| Formula | Space group | Case | Theory | Remark | Result | lab value |
|---|---|---|---|---|---|---|
| Mg2Zn2TeS3 | Cm | - | r2SCAN+D4 | - | electron band mass 0.23 m_0 | - |
| CaLa₂O₆Ti | R3, No. 146 | on the lattice of CaLa2HfO6 | DFT (r2SCAN) | without LO-TO splitting | maximum zone-center phonon frequency (no LO-TO splitting) 624 1/cm | - |
| Al₂GaInN₄ | Amm2, No. 38 | -1.5% biaxial strain in the (001) plane | PBEsol on HSE06 bands + spin-orbit coupling | - | isotropically averaged electron mobility μ_e at 300 K 996.8 cm² V⁻¹ s⁻¹; mean electron mobility in the plane of strain at 300 K 1011 cm² V⁻¹ s⁻¹; out-of-plane electron mobility at 300 K under in-plane strain 967.8 cm² V⁻¹ s⁻¹; hole mobility at 300 K averaged over x, y and z 70.72 cm² V⁻¹ s⁻¹; 300 K average hole mobility in the plane of the applied strain 84.63 cm² V⁻¹ s⁻¹; μ_p normal to the strained plane at 300 K 42.90 cm² V⁻¹ s⁻¹ | - |
| NbPt₃ | Pm-3m, No. 221 | - | N12 | - | atomic volume 15.5 Å³ per atom | NbPt3 (P21/m): volume = 15.35 Å³/atom (diffraction) |
| B2 CoGa | Pm-3m, No. 221 | at 3 GPa | DFT (LDA) | - | computed bandgap energy 0.00 eV | - |
| Cd3In3Bi3SeS2 | Cm | - | hybrid DFT (HSE06) | - | electronic DOS in a window of about ±0.4 eV centered on the Fermi energy 0.055 states/eV per atom | - |
| Cd₅HgSe₂Te₄ | P3m1, No. 156 | - | DFT (r2SCAN) | - | wavenumber of the lowest-lying optical phonon at the Brillouin zone centre (negative if imaginary) 17.00 1/cm; orientation-averaged phonon thermal conductivity at 300 K 1.687 W/mK; κ_L (⊥ c, 300 K) 1.865 W/mK; mean κ_lat of the monoisotopic crystal at T = 300 K 1.699 W/mK | - |
| zinc-blende mercury telluride | - | +3% uniaxial strain along [111], other dimensions held | Stillinger-Weber (force field) | - | E(ε) − E(0) 6.074 meV per atom; uniaxial stress (tension positive) 1.902 GPa | - |
| C₂SiTa₂V | I4mm, No. 107 | - | r2SCAN+SOC | doubtful: it includes the strain energy of another functional's geometry | formation enthalpy -0.31 eV/atom | - |
| Br₄Cl₂GeRb₂ | C2/m, No. 12 | - | HISS | - | computed bandgap energy 2.43 eV | - |
| Mo₄NbW | Cmm2, No. 35 | - | hybrid DFT (HSE06) | - | formation enthalpy -0.04 eV/atom | - |
| cubic sodium antimonide | Fm-3m, No. 225 | +1% uniaxial strain along [001] | DFT (r2SCAN) | - | E(ε) − E(0) 0.002 meV per atom; uniaxial stress (tension positive) 0.029 GPa | - |
| GeLa₄O₄Pb₃ | I4mm, No. 107 | - | MACE-MPA-0 (machine-learned potential) | without LO-TO splitting | maximum zone-center phonon frequency (no LO-TO splitting) 458 1/cm | - |
| AlKO₄Zn₂ | I-42m, No. 121 | - | DFT (LDA) | - | atomic volume 11.8 Å³ per atom | - |
| Au3CoNi2O6 | C2/m | - | DFT (PBEsol) | not the ground state | formation enthalpy -0.66 eV/atom | - |
| Ge₂S₃ | R-3, No. 148 | - | HISS | - | computed minimum direct energy gap 1.246 eV | - |
| AgCu2Zn4 | I4/mmm | - | DFT (PBEsol) | - | wavenumber of the lowest-lying optical phonon at the Brillouin zone centre (negative if imaginary) 47.38 1/cm | - |
| TiRhAs | F-43m | - | DFT (PBEsol) | - | static dielectric constant κ 26.2 | - |
| Pt7Ni | Fm-3m | +2% biaxial strain in the (001) plane | DFT (r2SCAN) | - | crystal density 19.64 g/cm^3; average nearest-neighbor distance 2.751 Å; d_min(Ni–first shell) 2.751 Å; longest Ni–neighbour distance in the first coordination sphere 2.814 Å; lattice strain Δd/d_0 of the (001) planes -2.628 % | - |
| B₂BaGeO₆ | R-3, No. 148 | - | r2SCAN+D3(BJ) | - | atomic volume 11.6 Å³ per atom | - |
| Ru₃Si₂Zn | P4/mmm, No. 123 | - | DFT (r2SCAN) | - | atomic volume 12.7 Å³ per atom | - |
| Al₂BiGa₂P₂Sb | Pmm2, No. 25 | - | DFT (r2SCAN) | - | formation enthalpy -0.28 eV/atom | - |
| B₂InLuO₆ | R-3, No. 148 | - | DFT (PBEsol) | - | compression modulus 160 GPa | - |
| B₅N₃Sb₂ | Imm2, No. 44 | - | mBEEF | doubtful | refractive index at 589 nm 1.217 | - |
| HgSTe₃Zn₃ | Amm2, No. 38 | - | DFT (r2SCAN) | - | formation enthalpy -0.51 eV/atom | - |
| Mg4AuGa | I422 | - | DFT (PBEsol) | - | electronic DOS in a window of about ±0.2 eV centered on the Fermi energy 0.364 states/eV per atom | - |
| C₂Cr | P6/mmm, No. 191 | on the lattice of CrB2 | SCAN | - | electronic DOS in a window of about ±0.2 eV centered on the Fermi energy 0.349 states/eV per atom; average v_F 5.551 10⁵ m/s; near-E_F spin polarization 11.21 %; largest atomic spin magnetic moment 2.896 Bohr magnetons | - |
| cadmium hafnate | R-3, No. 148 | on the lattice of CaHfO3 | DFT (r2SCAN) | - | wavenumber of the lowest-lying optical phonon at the Brillouin zone centre (negative if imaginary) 99.02 1/cm; average high-frequency dielectric constant 4.298; directionally averaged long-wavelength refractive index 2.073; Δn (n_e − n_o) -0.067 | - |
| potassium hexafluorotantalate | R-3m, No. 166 | - | G0W0+BSE | - | lowest direct exciton binding energy 3.848 eV; optical gap (lowest bright exciton) 8.075 eV; BSE refractive index at 589 nm 1.459 | - |
| CuRb₅Sb₂ | R-3m, No. 166 | - | DFT (PBEsol) | - | harmonic average of the effective mass of holes over crystal directions 1.085 m_0; Voigt–Reuss–Hill shear modulus 5.27 GPa; modulus of elasticity (Hill average) 14.17 GPa; elastic stiffness c11 28.45 GPa; elastic stiffness c12 12.36 GPa | - |
| alpha-arsenic telluride | - | -1% biaxial strain in the (001) plane | HSE06+D3 | - | atomic volume 28.1 Å³ per atom | unstrained As2Te3 (C2/m): volume = 28.25 Å³/atom (diffraction) |
| C₂Ga₂Mn₃V | P3m1, No. 156 | - | DFT (PBEsol) | - | total magnetic moment per atom 0.60 μB/atom | - |